First-principles data

Calculations on the (10-10) surface of wurtzite aluminium nitride [P63mc] (d_slab = 16.1 Å) with PBE+D3(BJ) yield a VBM depth below vacuum of 5.59 eV. Measurements on AlN (P63mc) find an ionisation energy of 9.5 eV (air-exposed epitaxial film, unchanged after sputter and anneal, synchrotron ARUPS).
With DFT (PBEsol), we obtain for the (110) surface of cubic zinc(II) oxide [F-43m] (d_slab = 6.5 Å) a VBM depth below vacuum of 6.03 eV. Experiment gives ZnO (P63mc) an ionisation energy of 7.7 eV (hole-blocking layer, quoted as HOMO level).
Calculations on the (100) surface of rutile titania [P42/mnm] (d_slab = 7.0 Å) with DFT (PBE) yield a VBM depth below vacuum of 7.75 eV. Experiment gives TiO2 (P42/mnm) an ionisation energy of 8 eV ((110) face).
Calculations on the (100) surface of monoclinic GeSi3 [C2/m] (18.9 Å slab, dangling bonds saturated with H) with AM05 yield a VBM depth below vacuum of 4.43 eV.
Calculations on the (11-20) surface of rhombohedral silver hydrogen fluoride [R-3m] (d_slab = 7.4 Å) with DFT (PBEsol) yield a VBM depth below vacuum of 6.03 eV.
With DFT (PBEsol), we obtain for the (11-20) surface of TlIn2P3 [P3m1] (6.3 Å film) a VBM depth below vacuum of 5.13 eV.
With HSE06 hybrid DFT, we obtain for the (110) surface of zinc-blende GaN [F-43m] (8.0 Å film) a VBM depth below vacuum of 6.51 eV. In the lab, GaN (P63mc) shows an ionisation energy of 7.5 eV (p-type; sum of electron affinity and band gap).
Calculations on the (11-20) surface of rhombohedral CdHgS2 [R3m] (d_slab = 8.3 Å) with DFT (PBEsol) yield a VBM depth below vacuum of 5.78 eV.
With DFT (PBE), we obtain for a (11-20) thin film of CdZnS2 (thickness ≈ 8 Å, indices referred to the ordered cell, O substituted for the outermost S) a VBM depth below vacuum of 5.87 eV.
Calculations on the (0001) surface of lonsdaleite germanium (16.5 Å slab, dangling bonds saturated with H) with r2SCAN meta-GGA yield a VBM depth below vacuum of 4.26 eV.
With DFT (PBE), we obtain for a 2D form of germanium monoarsenide a VBM depth below vacuum of 5.23 eV.
Calculations on the (11-20) surface of trigonal TiAlN2 [P3m1] (d_slab = 6.3 Å) with r2SCAN meta-GGA yield a VBM depth below vacuum of 3.60 eV.
With DFT (PBEsol), we obtain for the (010) surface of monoclinic NbVO5 [Cm] (d_slab = 9.3 Å) a VBM depth below vacuum of 6.71 eV.
With PBE+D4, we obtain for the (001) surface of orthorhombic KNaTe [Pnma] (d_slab = 9.4 Å) a VBM depth below vacuum of 3.51 eV.
With HSE03, we obtain for the (100) surface of Ga3AsSb2 [I-4m2] (4.2 Å film) a VBM depth below vacuum of 5.11 eV.
Calculations on a 2D form of germanium monoselenide with DFT (PBEsol) yield a VBM depth below vacuum of 4.31 eV.
Calculations on the (001) surface of rutile germanium oxide (d_slab = 5.8 Å) with DFT (PBEsol) yield a VBM depth below vacuum of 8.15 eV.
Calculations on a (010) thin film of MgZn2S3 (approximately 12 Å thick, {110} in cubic notation) with PBE0@PBE yield a VBM depth below vacuum of 7.17 eV.
Calculations on the (110) surface of zinc-blende gallium(III) phosphide (d_slab = 7.7 Å) with DFT (PBEsol) yield a VBM depth below vacuum of 5.37 eV. In experiments on the (110) surface of GaP (F-43m), the ionisation energy is 6.01 eV ((110) face).
Calculations on a 2D form of monoclinic ZrTi2SnS8 [P2] (1 monolayer) with DFT-LDA (remark: doubtful: the cell's symmetry or starting geometry may have kept it from a lower structure) yield a VBM depth below vacuum of 6.29 eV.
Calculations on a 2D form of monoclinic In6TeSSe4 [Cm] (layer count 2) with DFT-LDA (remark: doubtful) yield a VBM depth below vacuum of 5.61 eV.
Calculations on a 2D form of Al2GaSe2S with PBE0@PBE yield a VBM depth below vacuum of 6.80 eV.
With DFT (PBEsol), we obtain for the (110) surface of zinc-blende BP [F-43m] (8.0 Å film) a VBM depth below vacuum of 5.68 eV.
With DFT-LDA, we obtain for the (001) surface of ZrTiO4 [P2/c] (5.1 Å film) a VBM depth below vacuum of 5.95 eV.
Calculations on the (001) surface of rock-salt silver(I) chloride [Fm-3m] (d_slab = 5.4 Å) with r2SCAN meta-GGA yield a VBM depth below vacuum of 5.90 eV. In the lab, AgCl (Fm-3m) shows an ionisation energy of 6 eV (photoemission threshold).
With DFT (PBEsol), we obtain for the (110) surface of tetragonal Sc3In2N5 [I4/mmm] (d_slab = 9.1 Å) a VBM depth below vacuum of 4.20 eV.
With PBEsol+D3(BJ), we obtain for the (010) surface of orthorhombic Cd2SSe [Pmc21] (d_slab = 21.9 Å) a VBM depth below vacuum of 5.68 eV.
Calculations on the (11-20) surface of rhombohedral zinc silicon nitride [R3m] (d_slab = 9.3 Å) with PW91 yield a VBM depth below vacuum of 5.30 eV.
With HSE06@PBE, we obtain for the (0001) surface of α-Ga2O3 [R-3c] (4.5 Å film) a VBM depth below vacuum of 7.42 eV.
With PBE+D3+SOC, we obtain for a 2D form of trigonal Ga2TeSe [P3m1] (layer count 3) (remark: doubtful) a VBM depth below vacuum of 5.09 eV.
With DFT (PBE), we obtain for a 2D form of CuTe2Br a VBM depth below vacuum of 5.13 eV.
With PBE0@PBE, we obtain for the (001) surface of B1 rubidium chloride (d_slab = 9.8 Å) a VBM depth below vacuum of 7.46 eV.